Task: estimate the HSE06@PBE result for monoclinic HfSnO4 (space group P21/m).
Answer: calculated smallest valence-to-conduction band gap at the same k-point 3.976 eV

Q: What does DFT (LDA) give for TaNbC2 (space group P-6m2) (+1% uniaxial strain along [11-20])?
A: The electronic density of states near the Fermi level (within about 0.2 eV) is 0.450 states/eV per atom and the average Fermi velocity is 5.898 10⁵ m/s.

Q: What does SevenNet-0 (machine-learned potential) give for orthorhombic Hf2CoNi3Si4 (space group C222) ((001) in-plane biaxial strain of -0.75%)?
A: The V/N is 13.5 Å^3/atom.

Q: What does DFT-PBEsol give for rhombohedral Pb2SSe (space group R-3m) (+1.5% shear deformation between [1-100] and [0001])?
A: The calculated smallest valence-to-conduction band gap at the same k-point is 0.365 eV.
Measurements on unstrained PbS0.5Se0.5 (alloy, Fm-3m) find a band gap of 0.33 eV (300 K).

Q: What does PET-OMat-S (machine-learned potential) give for cubic In4Se3S (space group Pm-3m) (uniaxial [111] strain of +3%, laterally clamped) (remark: without LO-TO splitting)?
A: The ω_max(Γ) is 120 cm^-1.

Q: What does DFT-PBE give for monoclinic WMoGe2Si2 (space group Cm)?
A: The formation enthalpy is -0.20 eV atom⁻¹.

Q: What does DFT-r2SCAN give for tetragonal RuRhAl2 (space group P4/mmm) (external pressure of 12 GPa)?
A: The electronic density of states near the Fermi level (within about 0.2 eV) is 0.334 states/eV per atom and the average Fermi velocity is 6.530 10⁵ m/s.

Q: What does DFT-PBE give for tetragonal WN (space group I4/mmm) ((001) in-plane biaxial strain of +2.4%)?
A: The lattice constant a is 2.902 Å, the lattice constant c is 11.85 Å, the density is 13.18 g/cm^3, the mean nearest-neighbour distance is 2.122 Å, the minimum first-shell distance around W is 2.122 Å and the longest W–neighbour distance in the first coordination sphere is 2.122 Å.
In experiments on unstrained WN (phase not stated), the density is 15940 kg/m³, or 15.94 g/cm³.

Q: What does rev-vdW-DF2 give for hexagonal MoPtSe4 (space group P-6m2) (remark: doubtful: it includes the strain energy of another functional's geometry)?
A: The formation enthalpy is -0.24 eV atom⁻¹.

Task: estimate the DFT-PBE result for rutile TiO2 (space group P42/mnm) (at 5 GPa).
Answer: V/N 10.4 Å^3/atom
When TiO2 (P42/mnm) at ambient pressure is measured, the volume is 10.41 Å³/atom (diffraction).

Task: estimate the DFT-r2SCAN result for L12-ordered Fe3Pt ((001) in-plane biaxial strain of +1.2%).
Answer: total magnetic moment per atom 2.29 Bohr magnetons per atom
Measurements on unstrained Fe0.75Pt0.25 (Pm-3m) find a saturation moment per atom of 2.15 μB.

Task: estimate the DFT-PBEsol result for rhombohedral In2GaAlO6 (space group R3).
Answer: lattice constant a 5.209 Å, lattice constant c 13.59 Å, density 6.587 g/cm^3, mean nearest-neighbour distance 1.958 Å, minimum first-shell distance around Al 1.893 Å and longest Al–neighbour distance in the first coordination sphere 1.994 Å

Q: What does DFT-PBEsol give for tetragonal Sr3Zr3In2N2 (space group P-4m2) ((001) in-plane biaxial strain of -1.2%)?
A: The electronic density of states near the Fermi level (within about 0.2 eV) is 0.543 states/eV per atom, the total energy per atom referenced to zero strain is 3.416 meV/atom and the average of the two in-plane principal stresses (tension taken as positive) is -2.076 GPa.

Task: estimate the LAK result for MgZn2Te3 (space group Imm2) (remark: doubtful: it includes the strain energy of another functional's geometry).
Answer: formation enthalpy -0.70 eV atom⁻¹

Q: What does DFT-PBEsol give for a 2D sheet of ZrSnSe3Te (isotropic in-plane strain of +3%)?
A: The mean nearest-neighbour distance is 2.709 Å, the distance between the outermost atomic planes is 3.403 Å, the minimum first-shell distance around Sn is 2.745 Å and the longest Sn–neighbour distance in the first coordination sphere is 3.061 Å.

Task: estimate the DFT-PBE result for rhombohedral MgSnO2 (space group R-3m).
Answer: formation enthalpy -1.48 eV atom⁻¹

Task: estimate the PW91 result for trigonal GeSi2 (space group P3m1) (uniaxial strain ε = +1% along [0001]).
Answer: directional harmonic mean hole mass ⟨1/mh*⟩⁻¹ 0.159 m₀, total energy per atom referenced to zero strain 1.069 meV/atom and uniaxial tensile stress (negative in compression) 1.606 GPa

Task: estimate the r2SCAN+SOC result for La2ScInO6 (space group P21/c).
Answer: calculated Eg 4.86 eV

Task: estimate the DFT-PBEsol result for tetragonal AgAuRe2O8 (space group I-4).
Answer: formation enthalpy -1.12 eV atom⁻¹

Q: What does WC give for tetragonal ScInN2 (space group P4/mmm) (remark: doubtful)?
A: The directional harmonic mean hole mass ⟨1/mh*⟩⁻¹ is 0.505 m₀.

Q: What does DFT-PBE give for orthorhombic Ge3Si3N8 (space group Imm2) (uniaxial strain ε = -3% along [100]) (remark: doubtful)?
A: The total energy per atom referenced to zero strain is 13.04 meV/atom.

Q: What does DFT-r2SCAN give for cubic NaBaHfBiO6 (space group F-43m)?
A: The V/N is 14.2 Å^3/atom.

Q: What does PBE+D3(BJ) give for trigonal PbZnI4 (space group P3m1) ((0001) in-plane biaxial strain of +2.4%)?
A: The electron effective mass m* is 0.51 m₀.

Q: What does DFT (LDA) give for trigonal PtReSe4 (space group P3m1)?
A: The total magnetic moment per atom is 0.15 Bohr magnetons per atom.